formula	symmetry	theory	average volume per atom [Å³/atom]	experimental value
RuSn2	I4/mcm	r2SCAN+SOC	20	volume = 19.37 Å³/atom (diffraction)